Q: What does r2SCAN+U give for monoclinic CuMgV2O7 [Cc]?
A: The calculated minimum direct band gap is 1.57 eV.

Task: estimate the HSE06 hybrid DFT result for triclinic Ca4Ge4O11 [P1].
Answer: calculated minimum direct band gap 3.23 eV and calculated SOC-corrected band gap 3.08 eV

Task: estimate the HSE06 hybrid DFT result for cubic Mg3Cr2Si3O12 [Ia-3d].
Answer: calculated minimum direct band gap 5.60 eV

Q: What does HSE06 hybrid DFT give for monoclinic Zn5In2Te8 [C2]?
A: The calculated minimum direct band gap is 1.78 eV.

Task: estimate the HSE06+D3 result for InSbSe3 [Pnma].
Answer: calculated minimum direct band gap 1.69 eV, density 6.16 g/cm3 and formation energy with respect to competing phases -12 meV atom⁻¹
In the lab, it shows a band gap of 0.92 eV (optical measurement). In the lab, InSbSe3 (α, orthorhombic) shows a density of 6.16 g/cm³.

Task: estimate the HSE06 hybrid DFT result for tetragonal Cd5OS4 [I-4m2].
Answer: calculated minimum direct band gap 1.74 eV and calculated SOC-corrected band gap 1.72 eV

Q: What does HSE06 hybrid DFT give for B20 RuGe [P213]?
A: The calculated minimum direct band gap is 0.70 eV.
In the lab, it shows a band gap of 0.15 eV (B20 cubic, ceramic, electrical resistivity).

Q: What does HSE06 hybrid DFT give for Na2SrCl4 [Cmcm]?
A: The calculated minimum direct band gap is 6.39 eV.

Task: estimate the HSE06 hybrid DFT result for AlSiO3 [P-31m].
Answer: calculated minimum direct band gap 7.20 eV

Q: What does HSE06 hybrid DFT give for hexagonal La3ZnRhS7 [P63]?
A: The calculated minimum direct band gap is 1.97 eV.

Q: What does HSE06 hybrid DFT give for cubic Ca6PbO8 [Fm-3m]?
A: The calculated minimum direct band gap is 3.45 eV and the calculated SOC-corrected band gap is 3.36 eV.

Q: What does HSE06 hybrid DFT give for triclinic K2GeSe3 [P-1]?
A: The calculated minimum direct band gap is 2.76 eV.

Q: What does HSE06 hybrid DFT give for monoclinic gallium niobate [C2/m]?
A: The calculated minimum direct band gap is 5.41 eV.

Q: What does HSE06 hybrid DFT give for Ruddlesden-Popper Sr2TiO4 [I4/mmm]?
A: The calculated minimum direct band gap is 3.72 eV.

Task: estimate the HSE06 hybrid DFT result for orthorhombic Y3GaO6 [Cmc21].
Answer: calculated minimum direct band gap 5.60 eV and calculated SOC-corrected band gap 5.47 eV
In the lab, it shows a band gap of 5.49 eV (powder, UV-visible absorption).

Q: What does HSE06+D3 give for LiPbCl3 [Cmc21]?
A: The calculated minimum direct band gap is 4.70 eV, the density is 4.07 g/cm3 and the formation energy with respect to competing phases is 82 meV atom⁻¹.